Calculated properties

Within GGA-PBEsol, Ba2GaO3Br (P4/nmm) (at 9 GPa) is found to have a calculated minimum direct band gap of 2.445 eV.
ScAgCr2O8 (No. 119) was studied in revM06, where its calculated minimum direct band gap equals 3.826 eV.
Be2SnGePAs3 (No. 1) (at 0.5 GPa) was studied in r2SCAN50, where its calculated minimum direct band gap equals 3.558 eV.
Within HSEsol, SrHfO3 (P63mc) (at 15 GPa) is found to have a calculated minimum direct band gap of 3.853 eV. Experimentally, SrHfO3 (Pnma) has a band gap of 6.1 eV (film, spectroscopic ellipsometry).
Sc2BiSbSe6 (No. 8) ([001]–[010] shear strain: +3%) was studied in DD-PBE0, where its calculated minimum direct band gap equals 1.383 eV.
cubic ScPb2TaO6 (No. 225) (at 6 GPa) was studied in GGA-PBEsol, where its calculated minimum direct band gap equals 2.478 eV.
CuNCO (No. 8) was studied in DFT-LDA, where its calculated minimum direct band gap equals 2.625 eV.
C3H6CrN2O6 (No. 11) (-2.25% (001) biaxial strain, out-of-plane dimension fixed) was studied in PBEsol0, where its calculated minimum direct band gap equals 3.605 eV.
Cs2BaSrTe2F2 (No. 99) (at 6 GPa) was studied in GLLB-SC, where its calculated minimum direct band gap equals 2.750 eV.
BaSrAg2P2 (No. 164) was studied in DFT-LDA (remark: doubtful: the gap is so narrow that the bands may be crossed or inverted), where its calculated minimum direct band gap equals 0.532 eV.
Within GW (G0W0 from r2SCAN), 4H-ZnS (ε_biax = +0.5% in the (11-20) plane) is found to have a calculated minimum direct band gap of 3.469 eV and a median photon energy of the optical transitions of 7.650 eV. Experiment gives unstrained ZnS (4H, P63mc) a band gap of 3.85 eV.
Within HSE06 hybrid DFT, ScNbO4 (No. 88) is found to have a calculated minimum direct band gap of 5.327 eV and an energy relative to the P-4m2 phase of -115.6 meV/atom. In the lab, ScNbO4 (monoclinic wolframite-type, P2/c) shows a band gap of 4.8 eV (powder, UV-vis diffuse reflectance).
Within PBE0, BaIn4O7 (Pmmn) is found to have a calculated minimum direct band gap of 3.705 eV and a median photon energy of the optical transitions of 10.41 eV.
Cs3RhClF5 (No. 8) (at the lattice parameters of Rb3RhClF5) was studied in Hartree-Fock, where its calculated minimum direct band gap equals 13.00 eV.
AgInSe2 (No. 84) (under uniaxial strain of -0.5% in the [100] direction) was studied in LAK, where its calculated minimum direct band gap equals 2.932 eV. In the lab, unstrained AgInSe2 (I-42d) shows a band gap of 1.18 eV.
Ca3Ir2O6 (No. 167) was studied in HSE06 hybrid DFT, where its calculated minimum direct band gap equals 2.740 eV.